* CsLaNF (R3m, rhombohedral): PBE E_f -1.82 eV/atom
* HfOS (P213, cubic), V_O⁰ center, 24-atom supercell: HSE06@PBE theoretical gap between the highest occupied and lowest unoccupied levels 1.873 eV
* LiSbSe2 (P4/nmm, tetragonal), freestanding sheet, 1 monolayer: HSE06 (remark: doubtful: the gap is so narrow that the bands may be crossed or inverted) theoretical direct band gap 0.078 eV
* Cs2PtC2 (P-3m1), (11-20) surface, 11.5 Å film: PBE0@PBE valence band maximum below the vacuum level 2.98 eV
* ordered Cd0.5Zn0.5S (P3m1, trigonal), (11-20) surface plane, 7.9 Å thick film: revPBE CBM depth below vacuum 3.80 eV
* MnCoF4, thin (100)-oriented layer, ~10 Å thick ({110} of the parent tetragonal lattice), outermost F replaced by Cl: r2SCAN net magnetic moment μ 1.33 μB per atom
* SrAg2Si2 (I4/mmm), (100) surface, 6.6 Å film: r²SCAN+D3(BJ) (remark: doubtful: it includes the strain energy of another functional's geometry) E_surf 1.26 J/m²
* ordered GaP0.5As0.5 (P3m1, trigonal), (11-20) surface plane, 3.9 Å thick film: PBE theoretical energy band gap 1.91 eV [observed: bulk GaP0.5As0.5 (alloy, F-43m): band gap = 2.0 eV (300 K)]
* MnP-type PdSi (Pnma), (001) surface, 9.1 Å film: optB88-vdW workfunction 4.73 eV
* GeSi2C2Sn (P3m1, trigonal): PBE lattice parameter a 3.523 Å, cell parameter along the c axis 8.817 Å
* Sn2PtS4Se2 (P3m1, trigonal), Bi_Se center (next to 3 Pt), substitution level 1/8: HSE03 (remark: doubtful) M_tot per cell 0.998 μ_B, maximum atom-resolved spin moment 0.224 μ_B
* fcc Co, (111) surface plane, 16.0 Å thick film: LDA (VWN) (remark: doubtful: it includes the strain energy of another functional's geometry) E_surf 2.71 J/m² [observed: Co (Fm-3m): mean surface energy = 2.282 J/m² (high temperature, near melting point)]